Crystal	Space group	Theory	Remark	Result	experimental value
CsHS2O7	P-1	r2SCAN+rVV10	-	heat of formation -1.56 eV/atom	-
forsterite (magnesium orthosilicate)	Pnma	the RPA on the volume (on r2SCAN's orbitals)	-	V_0 (RPA) 10.32 A^3/atom	volume 10.34 Å³/atom (diffraction)
Ga4SnSb2Te	I-42m	a photovoltaic cell's simulation (drift-diffusion, with HSE06's gap and AMSET on r2SCAN's bands)	-	PCE under solar illumination 0.9 %; solar cell fill factor in sunlight 34 %; short-circuit current per unit incident power under solar illumination 425 mA/W; open-circuit voltage under solar illumination 0.06 V	-
Mn2V3O8	P63	DFT-HSE06	-	heat of formation -2.41 eV/atom	-
Sm3FeAlS7 (20-21) surface	P63	DFT-r2SCAN	may be polar	γ_surf 0.73 J/m²	-
Ti5Ge4	Pnma	DFT-r2SCAN	-	shear modulus G 86 GPa; modulus of elasticity in tension 214 GPa	-
YPaO4	I41/amd	DFT-HSE06	-	theoretical minimum vertical gap between the valence and conduction bands 4.70 eV	-
Au	Fm-3m	DFT-r2SCAN	-	theoretical density 18.65 g/cm3; E_hull (compound itself excluded from the hull) 2 meV atom⁻¹; crystal binding energy relative to isolated atoms 3.42 eV/atom; electronic DOS g(E_F) 0.27 per eV per atom	density 19.32 g/cm³ (ccp, 293 K), cohesive energy 92 kcal/mol (298 K)